First-principles data

ZrTe₃O₈ (Ia3̄) by PBE0 (remark: of the electrons alone, at long wavelengths) -> refractive index (RI) 1.99, birefringence magnitude 0.000
cubic perovskite LiBaF₃ by r2SCANh (remark: of the electrons alone, at long wavelengths) -> refractive index (RI) 1.56, birefringence magnitude 0.000 [measured: refractive index = 1.544 (powder, at 589 nm, grain immersion)]
Ba₃Sr₂Ti₅O₁₅ (C2/m) by PBEsol (remark: of the electrons alone, at long wavelengths) -> refractive index (RI) 2.56, birefringence magnitude 0.00326 [measured: Ba0.6Sr0.4TiO3 (alloy, Pm-3m): refractive index = 2.2 (film, at 790 nm)]
tetragonal KN₃ (I4/mcm), geometry optimized at the r²SCAN-D4 level by r2SCAN (remark: of the electrons alone, at long wavelengths) -> refractive index (RI) 1.58, birefringence magnitude 0.224 [measured: size of the birefringence = 0.14 (at 589 nm, approximate value)]
rutile-type ZnF₂ by PBE0 (remark: of the electrons alone, at long wavelengths) -> refractive index (RI) 1.51, birefringence magnitude 0.0318 [measured: refractive index = 1.497 (rutile, single crystal)]
cubic Sc2O3 (Ia-3) by HSE06+D3 (remark: of the electrons alone, at long wavelengths) -> refractive index (RI) 1.98, birefringence magnitude 0.000 [measured: refractive index = 1.9943 (single crystal, at 589.3 nm, small-prism refractometry)]
orthorhombic ErFeO₃ by PBE (remark: of the electrons alone, at long wavelengths) -> refractive index (RI) 3.45, birefringence magnitude 0.233
sillenite-type Bi₁₂GeO₂₀ by revPBE (remark: of the electrons alone, at long wavelengths) -> refractive index (RI) 2.45, birefringence magnitude 0.000 [measured: refractive index = 2.545 (single crystal, at 633 nm)]
SmNbO4 (C2/c) by revPBE (remark: of the electrons alone, at long wavelengths) -> refractive index (RI) 2.14, birefringence magnitude 0.0735
rutile MnF₂ (P4₂/mnm) by PBE+U (remark: of the electrons alone, at long wavelengths) -> refractive index (RI) 1.55, birefringence magnitude 0.0342 [measured: refractive index = 1.476 (rutile, single crystal), size of the birefringence = 0.029 (at 632 nm)]
Ba₃NiTa₂O₉ (P3̄m1), after r2SCAN+rVV10 structural relaxation by HSE06 (remark: on the structure from r²SCAN+rVV10, of the electrons alone, at long wavelengths) -> refractive index (RI) 2.09, birefringence magnitude 0.0138
natisite-type Li₂TiGeO₅ by RPBE (remark: of the electrons alone, at long wavelengths) -> refractive index (RI) 1.90, birefringence magnitude 0.128
Bi₂O₂Se (I4/mmm) by r2SCAN (remark: of the electrons alone, at long wavelengths) -> refractive index (RI) 3.30, birefringence magnitude 0.403
Sr₃Ga₃TaSi₂O₁₄ (P321) by LDA (remark: of the electrons alone, at long wavelengths) -> refractive index (RI) 1.87, birefringence magnitude 0.0708
α-Bi₂O₂(SeO₃) by PBE0 (remark: of the electrons alone, at long wavelengths) -> refractive index (RI) 2.06, birefringence magnitude 0.128
CdI2-type CoBr₂, structure relaxed with r2SCAN+D3 by HSE06 (remark: on the structure from r²SCAN+D3, of the electrons alone, at long wavelengths) -> refractive index (RI) 2.02, birefringence magnitude 0.214
Sr₂CuO₂Cl₂ (I4/mmm) by HSE06 (remark: of the electrons alone, at long wavelengths) -> refractive index (RI) 1.92, birefringence magnitude 0.147
phenacite-type Li₂MoO₄ by LDA (remark: of the electrons alone, at long wavelengths) -> refractive index (RI) 1.74, birefringence magnitude 0.00146
6H-B Ba₃NiSb₂O₉, after r2SCAN+rVV10 structural relaxation by PBEsol+U (remark: on the structure from r²SCAN+rVV10, of the electrons alone, at long wavelengths) -> refractive index (RI) 2.18, birefringence magnitude 0.0514
scheelite-type PbWO₄ by PBEsol (remark: of the electrons alone, at long wavelengths) -> refractive index (RI) 2.25, birefringence magnitude 0.0713 [measured: refractive index = 2.269 (stolzite, at 589 nm), size of the birefringence = 0.08 (stolzite, at 589 nm)]
double perovskite Ba₂MgWO₆ by PBE+U (remark: of the electrons alone, at long wavelengths) -> refractive index (RI) 2.10, birefringence magnitude 0.000
γ-CuBr (F-43m) by BLYP (remark: of the electrons alone, at long wavelengths) -> refractive index (RI) 2.49, birefringence magnitude 0.000 [measured: refractive index = 2.117 (at 589.3 nm)]
Mg2Si (Fm-3m), on the r2SCAN structure by r2SCAN with independent particles and G0W0's gap, at 589 nm -> refractive index (RI) 4.48, birefringence magnitude 0.000 [measured: refractive index = 4 (at 550 nm, approximate value)]
YInO₃ (P6₃cm) by RPBE (remark: of the electrons alone, at long wavelengths) -> refractive index (RI) 2.11, birefringence magnitude 0.0508
Sr2CuO2Br2 (I4/mmm), on the r2SCAN+U+rVV10 structure by r2SCAN+U+rVV10 with independent particles and HSE06's gap, at long wavelengths -> refractive index (RI) 1.98, birefringence magnitude 0.138
Sr2YTaO6 (P21/c) by r2SCAN0 (remark: of the electrons alone, at long wavelengths) -> refractive index (RI) 1.92, birefringence magnitude 0.00824
NiO (Fm-3m) by RPBE (remark: of the electrons alone, at long wavelengths) -> refractive index (RI) 3.87, birefringence magnitude 0.000 [measured: refractive index = 2.37 (at 671 nm), size of the birefringence = 0.003 (at 590 nm, thin layer, single antiferromagnetic domain below Néel temperature, optic axis [111], approximate)]
CsCl-type CsBr (Pm3̄m) by LDA (remark: of the electrons alone, at long wavelengths) -> refractive index (RI) 1.84, birefringence magnitude 0.000 [measured: refractive index = 1.6971 (at 589 nm, 297 K)]
cubic AlP by RPBE (remark: of the electrons alone, at long wavelengths) -> refractive index (RI) 2.82, birefringence magnitude 0.000 [measured: refractive index = 3 (zincblende, 300 K)]
CaGa2O4 (Pna21) by BLYP (remark: of the electrons alone, at long wavelengths) -> refractive index (RI) 1.86, birefringence magnitude 0.0475 [measured: CaGa2O4 (phase not stated): refractive index = 1.751 (at 589 nm, least principal value)]
NaV2O5 (Pmmn), on the r2SCAN structure by PBEsol+U (remark: on the structure from r²SCAN, of the electrons alone, at long wavelengths) -> refractive index (RI) 2.89, birefringence magnitude 2.17
Ca3Ga3TaSi2O14 (P321) by RPBE (remark: of the electrons alone, at long wavelengths) -> refractive index (RI) 1.86, birefringence magnitude 0.0743